Computed values

MgMnSe2 (P-4m2); PBE0; computed VBM–CBM gap 4.08 eV
ordered Ge0.3Si0.7 (Cm), -1.6% uniaxial deformation along [010]; HSE06@PBE; computed VBM–CBM gap 0.84 eV [experimental value: Ge0.3Si0.7 (alloy, amorphous): optical gap 1.5 eV (film, hydrogenated amorphous alloy)]
PbNbO3 (Pm-3m), -3.6% biaxial strain in the (001) plane; DFT (PBEsol); computed VBM–CBM gap 0.00 eV
ordered Hf0.5Zr0.25Ti0.25O2 (I-42m), +3% isotropic strain within the (001) plane; DFT (PBE); computed VBM–CBM gap 3.13 eV
InGa2N3 (P3m1), -2.4% uniaxial deformation along [1-100]; HSE06@PBE; computed VBM–CBM gap 1.46 eV
HfNbCo2Si2 (Pmc2_1); TPSS; computed VBM–CBM gap 0.00 eV
Li3Cr2Zn3 (P4mm), +1% isotropic strain within the (001) plane; DFT-LDA; computed VBM–CBM gap 0.00 eV
ordered Ge2.5Si0.5N4 (I-4), shear strain of +6.75% between the [100] and [001] directions; vdW-DF-cx; computed VBM–CBM gap 1.66 eV
GaAl2N3 (C222), (100)-plane biaxial strain: +3%, cell clamped out of plane; PBE0@PBE; computed VBM–CBM gap 4.62 eV [experimental value: GaAl2N3 (alloy, P63mc): band gap 4.87 eV (film, optical transmittance and reflectance)]
GaTe, two-dimensional crystal, uniaxial strain of +6% in the sheet plane, transverse to the shortest primitive vector; HSE06@PBE (remark: doubtful: the step to a band edge, which was taken from another method's bands, may not hold here); computed VBM–CBM gap 1.63 eV
Li5BiO (F-43m); r2SCAN meta-GGA; computed VBM–CBM gap 0.66 eV
InAl2N3 (P3m1); PBE0; computed VBM–CBM gap 2.92 eV
Ga5InP6 (P3m1), at the lattice parameters of Ga5InAs6; r2SCAN meta-GGA; computed VBM–CBM gap 0.90 eV
ordered Na0.25Li0.75Ta0.5Nb0.5O3 (Cm), +1.5% isotropic strain within the (001) plane; DFT (PBE); computed VBM–CBM gap 3.57 eV
ordered Hf0.75Zr0.25O2 (Pmm2); DFT (PBE); computed VBM–CBM gap 4.44 eV
Ga2In3AlN6 (Pmm2), external pressure of 4 GPa; DFT (PBEsol); computed VBM–CBM gap 0.26 eV